First-principles data

formula, symmetry, case, theory, remark, result, expt.
chromic sulfate, R3̄, -, LDA, -, local spin moment on Cr 2.27 μB, -
CoFe2O4, Imma, -, HSEsol, -, calculated direct band gap 1.96 eV, -
caesium arsenide, P6₃cm, -, r2SCAN+D4, -, a 10.797 Å; cell length c 11.210 Å, "a = 10.783, c = 11.147 Å (293 K, diffraction)"
rock-salt lead(II) telluride, Fm3̄m, -, r2SCAN0, -, mean atomic volume 34.5 Å³/atom, volume 29.18 Å³/atom (diffraction)
Ag₂NbP₂S₈, Pnma, at the r2SCAN geometry, r2SCANh, -, calculated band-gap energy 2.56 eV, -
Co3S4, Fd-3m, -, optB88-vdW, in its own antiferromagnetic order, total magnetic moment per atom 0.00 Bohr magnetons per atom, -
HfAu, P4/nmm, -, r2SCAN0, -, mean atomic volume 19.2 Å³/atom, -
GdScO3, Pnma, -, GGA-PBEsol, -, calculated band-gap energy 3.38 eV, -
RbCaF3, Pm-3m, -, B3LYP, -, a 4.507 Å, "a = 4.452 Å (cubic perovskite, X-ray powder diffraction)"
chalcopyrite ZGP, -, -, rVV10, -, elastic tensor component C33 116 GPa; elastic tensor component C44 61.4 GPa; elastic tensor component C66 60.4 GPa, -
natalyite (NaO₆Si₂V), -, -, RPBE, -, mean atomic volume 11.4 Å³/atom, "volume 10.67 Å³/atom (296 K, diffraction)"
rock-salt potassium fluoride, -, -, HSE, -, E_form -2.79 eV/atom, formation enthalpy -567.2 kJ/mol
MnP-type cobalt monophosphide, -, -, PBE+D3, -, a 5.010 Å; lattice parameter b 3.227 Å; cell length c 5.477 Å, "a = 5.08, b = 3.28, c = 5.59 Å (powder X-ray diffraction, on the paper's own axes)"
NaCl-type uranium mononitride, -, -, r2SCANh, -, E_form -1.67 eV/atom, "formation enthalpy -294.6 kJ/mol, or -1.527 eV/atom (298 K)"
Cr5B3, I4/mcm, -, r2SCAN+rVV10, -, E_form -0.30 eV/atom, "formation enthalpy -248.9 kJ/mol (tetragonal, 298 K)"
orthorhombic thulium orthoferrite, -, -, GGA-PBEsol, 4f moments left out, local spin moment on Fe 3.41 μB, -